We ran SevenNet-l3i5 (machine-learned potential) on ordered Cs0.5Na0.5Au (P4/mmm) and found that its V/N is 31 A^3/atom.
When GaAl2P2As (Imm2) is calculated with GGA-PBEsol, the V/N is 21 A^3/atom.
When FePdSnPb3 (C2) is calculated with GGA-PBEsol, the V/N is 22 A^3/atom.
When ordered Zr0.5Ti0.5O2 (Pmn21) is calculated with rigid-ion Morse (force field), the V/N is 19 A^3/atom.
We ran PET-OMAD-S+D3(BJ) (machine-learned potential) on WO2 (P63/mmc) and found that its V/N is 11 A^3/atom. In the lab, WO2 (P21/c) shows a volume of 11.09 Å³/atom (diffraction).
When ordered Cd0.75Zn0.25S0.5Se0.5 (R3m) is calculated with PET-OMat-S (machine-learned potential), the V/N is 26 A^3/atom.
We ran MACE-MPA-0 (machine-learned potential) on Ti4GaAl3 (Pmmm) and found that its V/N is 16 A^3/atom.
We ran GGA-PBEsol on hexagonal close-packed Ru and found that its V/N is 13 A^3/atom. When it is measured, the volume is 13.55 Å³/atom (diffraction).
When CaGe2 (P-3m1) is calculated with PET-OMat-S (machine-learned potential), the V/N is 24 A^3/atom.
We ran GGA-PBE on Ga2Al4AsPSb4 (P3m1) and found that its V/N is 27 A^3/atom.
We ran AM05 on GaF3 (Pm-3m) and found that its V/N is 14 A^3/atom. Experiment gives GaF3 (R-3c) a volume of 11.77 Å³/atom (293 K, diffraction).
We ran vdW-DF-cx on CaMg3F8 (Pm-3m) and found that its V/N is 11 A^3/atom.